DFT results

Crystal  Symmetry  Case  Functional  Mean atomic volume [A^3/atom]  observed
trigonal Nb5TiC3N3  No. 156  -  DFT-PBEsol  10.8  -
triclinic CuTiO3  No. 2  -  DFT-PBEsol  10.5  -
rhombohedral Ti5Al2C3  No. 166  under uniaxial strain of -1% in the [11-20] direction  HISS  12.8  -
monoclinic Ta2P3  No. 12  -  DFT-PBEsol  16.8  -
Ni  -  under uniaxial strain of +1.5% in the [111] direction  DFT-r2SCAN  10.6  unstrained Ni (Fm-3m): volume = 10.94 Å³/atom (293 K, diffraction)
rhombohedral Sc4PdCu2Ga  No. 166  -1% equibiaxial strain in (11-20)  DFT-PBEsol  17.0  -
BaGeBr6  Fm-3m  -  DFT-HSE06  45.4  -
tetragonal Mn4CrSi3  No. 140  -  DFT-PBEsol  11.0  -
monoclinic La2YAg3O6  No. 12  -  DFT-PBEsol  18.0  -
EuPd5  F-43m  -  PET-OMat-S (machine-learned potential)  18.1  -
monoclinic Cd3HgSe4  No. 6  -  DFT-PBEsol  28.3  -
rhombohedral TaVSi2  No. 166  -  DFT-PBEsol  15.3  -
AgCo8  I4/mmm  -  SOGGA  11.0  -
rhombohedral Pb3SnMgTe5  No. 160  -  DFT-PBEsol  31.5  -
cubic KLaNbTiO6  No. 216  -  DFT-PBEsol  12.3  -
monoclinic Ge2BiSe3  No. 12  -  rev-vdW-DF2  28.4  -